| Compound | Space group | experiment | Method | Result |
|---|---|---|---|---|
| ErCrTeO₆ | P-31c | - | HSE06 hybrid DFT | Young's modulus in HSE06 223 GPa; shear modulus in HSE06 87 GPa; bulk modulus 169.2 GPa |
| Mn₂FeTi₃(PO₄)₆ | R3 | - | HSE06 hybrid DFT | Young's modulus in HSE06 148 GPa; shear modulus 56.4 GPa; bulk modulus in HSE06 131 GPa |
| Gd₃YO₆ | R-3 | - | HSE06 hybrid DFT | Young's modulus in HSE06 160 GPa; shear modulus 61.1 GPa; bulk modulus in HSE06 142 GPa |
| Mg3Nb6O11 | P-3m1 | - | HSE06 hybrid DFT | Young's modulus in HSE06 255 GPa; shear modulus in HSE06 99 GPa; bulk modulus 202 GPa |
| SnS₂ (tin disulfide) | Fd-3m | SnS2 (P-3m1): bulk modulus 27.9 GPa | HSE06 hybrid DFT | Young's modulus in HSE06 72 GPa; shear modulus 29.4 GPa; bulk modulus in HSE06 45 GPa; polycrystalline Poisson's ratio 0.230 |
| Mn₂FeTaO₆ | R3 | - | HSE06 hybrid DFT | Young's modulus in HSE06 189 GPa; shear modulus 71.5 GPa; bulk modulus in HSE06 176 GPa |
| Ca₄OCl₆ | P6₃mc | - | HSE06 hybrid DFT | Young's modulus in HSE06 44 GPa; shear modulus in HSE06 17 GPa; bulk modulus in HSE06 41 GPa; Young's modulus over density 16.9 GPa cm³/g |
| SrTi₃O₇ | P2₁/m | - | HSE06 hybrid DFT | Young's modulus in HSE06 175 GPa; shear modulus 67.7 GPa; bulk modulus in HSE06 143 GPa; polycrystalline Poisson's ratio 0.295 |
| Cu₂Sc₂O₅ | Pna2₁ | - | HSE06 hybrid DFT | Young's modulus in HSE06 191 GPa; shear modulus in HSE06 74 GPa; bulk modulus in HSE06 157 GPa; Young's modulus over density 39.1 GPa cm³/g |
| Mn₂Ti₃Sn(PO₄)₆ | R3 | - | HSE06 hybrid DFT | Young's modulus in HSE06 154 GPa; shear modulus 58.6 GPa; bulk modulus in HSE06 138 GPa |
| cobalt aluminate spinel | - | Young's modulus 285 GPa (ceramic, 298 K, extrapolated to zero porosity) | HSE06 hybrid DFT | Young's modulus in HSE06 263 GPa; shear modulus in HSE06 102 GPa; bulk modulus in HSE06 212 GPa; Young's modulus over density 59.4 GPa cm³/g |
| K2NiF4-type strontium orthostannate | I4/mmm | bulk modulus 122 GPa (powder, synchrotron XRD in a diamond anvil cell) | HSE06 hybrid DFT | Young's modulus in HSE06 180 GPa; shear modulus 71.4 GPa; bulk modulus in HSE06 126 GPa; polycrystalline Poisson's ratio 0.261 |
| CrVMoO₇ | P-1 | - | HSE06 hybrid DFT | Young's modulus in HSE06 93 GPa; shear modulus in HSE06 35 GPa; bulk modulus 96.5 GPa |
| Mg₃WO₆ | R3 | - | HSE06 hybrid DFT | Young's modulus in HSE06 207 GPa; shear modulus in HSE06 81 GPa; bulk modulus 153 GPa |
| layered lithium chromium oxide | R-3m | bulk modulus 161 GPa | HSE06 hybrid DFT | Young's modulus in HSE06 213 GPa; shear modulus in HSE06 85 GPa; bulk modulus in HSE06 141 GPa; Young's modulus over density 49.0 GPa cm³/g |
| Ba₄OCl₆ (barium oxychloride) | P6₃mc | - | HSE06 hybrid DFT | Young's modulus in HSE06 31 GPa; shear modulus in HSE06 12 GPa; bulk modulus in HSE06 31 GPa; Young's modulus over density 8.01 GPa cm³/g |
| orthorhombic Sr2Si | Pnma | - | HSE06 hybrid DFT | Young's modulus in HSE06 47 GPa; shear modulus 18.7 GPa; bulk modulus in HSE06 30 GPa; polycrystalline Poisson's ratio 0.245 |
| chalcopyrite zinc silicon arsenide | I-42d | - | HSE06 hybrid DFT | Young's modulus in HSE06 118 GPa; shear modulus 47.4 GPa; bulk modulus in HSE06 76 GPa; polycrystalline Poisson's ratio 0.241 |
| Mn₂Ti₃O₈ | R-3m | - | HSE06 hybrid DFT | Young's modulus in HSE06 123 GPa; shear modulus 45.2 GPa; bulk modulus in HSE06 141 GPa |
| Sr2GdMoO6 | P21/c | - | HSE06 hybrid DFT | Young's modulus in HSE06 176 GPa; shear modulus in HSE06 68 GPa; bulk modulus 142.2 GPa |
| pyrochlore yttrium dititanate | - | bulk modulus 204 GPa (high-pressure X-ray diffraction) | HSE06 hybrid DFT | Young's modulus in HSE06 287 GPa; shear modulus 112.9 GPa; bulk modulus in HSE06 207 GPa |
| ZrSnO₄ | P2/c | - | HSE06 hybrid DFT | Young's modulus in HSE06 220 GPa; shear modulus 84 GPa; bulk modulus 192 GPa; shear modulus of the softest plane and direction 50.0 GPa; minimum thermal conductivity 1.507 W/(m K) |
| La6UO12 | R-3 | - | HSE06 hybrid DFT | Young's modulus in HSE06 142 GPa; shear modulus in HSE06 54 GPa; bulk modulus 127.4 GPa |
| K₂Ti₄O₉ (potassium tetratitanate) | C2/m | - | HSE06 hybrid DFT | Young's modulus in HSE06 88 GPa; shear modulus in HSE06 34 GPa; bulk modulus in HSE06 74 GPa; acoustic impedance 20.22 MRayl |
| orthorhombic zirconium(IV) nitride | - | Zr3N4 (Pnma): Young's modulus 171.5 GPa (film, mean of five paired hardness and modulus readings); Zr3N4 (cubic, I-43d): bulk modulus 224 GPa | HSE06 hybrid DFT | Young's modulus in HSE06 261 GPa; shear modulus 101.1 GPa; bulk modulus in HSE06 211 GPa; polycrystalline Poisson's ratio 0.294 |
| Ni5O6 | C2/m | - | HSE06 hybrid DFT | Young's modulus in HSE06 231 GPa; shear modulus in HSE06 91 GPa; bulk modulus in HSE06 163 GPa; acoustic impedance 41.89 MRayl |
| AgZnPS₄ | Pna2₁ | - | HSE06 hybrid DFT | Young's modulus in HSE06 51 GPa; shear modulus 20 GPa; bulk modulus 36 GPa; shear modulus of the softest plane and direction 16.5 GPa; share of the volume's shrinking that falls along the least compressible direction 29.9 % |
| perovskite ScVO₃ | - | - | HSE06 hybrid DFT | Young's modulus in HSE06 207 GPa; shear modulus 77.8 GPa; bulk modulus in HSE06 207 GPa; polycrystalline Poisson's ratio 0.333 |
| Ba3Ta2O8 | R-3m | - | HSE06 hybrid DFT | Young's modulus in HSE06 66 GPa; shear modulus 24 GPa; bulk modulus 71.1 GPa; shear modulus of the softest plane and direction 17.0 GPa |
| scheelite-type barium tungstate | - | bulk modulus 57 GPa (scheelite, powder x-ray diffraction under pressure) | HSE06 hybrid DFT | Young's modulus in HSE06 67 GPa; shear modulus in HSE06 26 GPa; bulk modulus 58.9 GPa |
| MgCr₂O₄ (magnesium chromite) | Fd-3m | bulk modulus 189 GPa (spinel) | HSE06 hybrid DFT | Young's modulus in HSE06 214 GPa; shear modulus in HSE06 82 GPa; bulk modulus 191.2 GPa |
| Mg₃NiO₄ | Pm-3m | - | HSE06 hybrid DFT | Young's modulus in HSE06 311 GPa; shear modulus 128.7 GPa; bulk modulus 178 GPa; shear modulus of the softest plane and direction 114.6 GPa |